Calculated properties

Within r²SCAN+SOC, V_{Sn}⁰ (4-fold site) in TiSn₂ [Fddd] (36-atom supercell, Ti-rich conditions) (remark: doubtful: it includes the strain energy of another functional's geometry) is found to have an E_form of 1.59 eV.
Within DFT-PBEsol, V_{O}⁰ (2-fold site) in Al₃PO₇ [R3m] (33-site supercell, all Δμ = 0 relative to the elemental phases) (remark: doubtful: two programs disagree under PBEsol) is found to have an E_form of 4.72 eV.
Sr₃MgAl₈ [R3m] was studied in r²SCAN+D3(BJ)+SOC, where its electronic density of states near the Fermi level (within about 0.4 eV) equals 0.505 states/eV per atom.
Ti2TaNbC2 [P3m1] was studied in DFT-PBEsol, where its electronic density of states near the Fermi level (within about 0.4 eV) equals 0.732 states/eV per atom.
Within DFT-PBEsol, Pb₂SnSSe₂ [P-3m1] is found to have a volume per atom of 26.8 Å³ per atom.
AgAl₃ (110) [P4/nmm] (slab thickness = 6.1 Å) was studied in DFT-r2SCAN, where its electronic density of states near the Fermi level (within about 0.2 eV) equals 0.406 states/eV per atom.
Within DFT-PBEsol, strontium lanthanum gallate (SrLaGaO₄) [I4mm] is found to have a volume per atom of 13.1 Å³ per atom.
Within TM, Br_{Te} (site 1 of 3) in MgHg₂Te₃ [Cc] (1/18 substitution) (remark: doubtful: it includes the strain energy of another functional's geometry) is found to have a substitution energy of -0.06 eV.
Mo_{P} in chalcopyrite-type CuPN₂ (10% Mo doping) was studied in SOGGA11-X, where its computed largest eigenvalue gap in the neighborhood of the Fermi level equals 3.868 eV, its computed HOMO-LUMO gap equals 3.868 eV and its total spin magnetic moment of the cell equals 1 μ_B.
Ge_{Nb} in niobium tetratelluride (NbTe₄) [C2/c] (1/6 substitution) was studied in DFT-HSE06 (remark: doubtful: it includes the strain energy of another functional's geometry), where its substitution energy equals 3.03 eV.
Within DFT-r2SCAN, As_{S} (next to 3 Mg and 3 Pb) in Mg₂Pb₃S₃Se₂ [C2/m] (1/9 substitution) is found to have a substitution energy of 2.14 eV.
Ga₂GeS [I-42d] was studied in HSEsol, where its computed minimum direct band gap equals 1.480 eV.
YZrGe (001) [I4/mmm] (slab thickness = 7.9 Å) was studied in HSE12s (remark: doubtful: it includes the strain energy of another functional's geometry), where its specific surface energy equals 0.87 J/m^2.
Ca₂AuGa (110) [Fm-3m] (slab thickness = 5.1 Å) was studied in DFT-HSE06 (remark: doubtful: it includes the strain energy of another functional's geometry), where its specific surface energy equals 0.64 J/m^2.
Within DFT-PBEsol, Sr_{Y} in YScGa [P4/nmm] (1/8 substitution) is found to have an electronic density of states near the Fermi level (within about 0.4 eV) of 1.229 states/eV per atom.
Within HISS, Ru_{Sn} (3-fold site) in tritin tetroxide (Sn₃O₄) [P2₁/c] (1/12 substitution) is found to have a computed largest eigenvalue gap in the neighborhood of the Fermi level of 1.920 eV and a computed HOMO-LUMO gap of 1.920 eV. Measurements on Sn3O4 (P21/c) find a band gap of 2.46 eV (powder, nanostructure, UV-vis diffuse reflectance).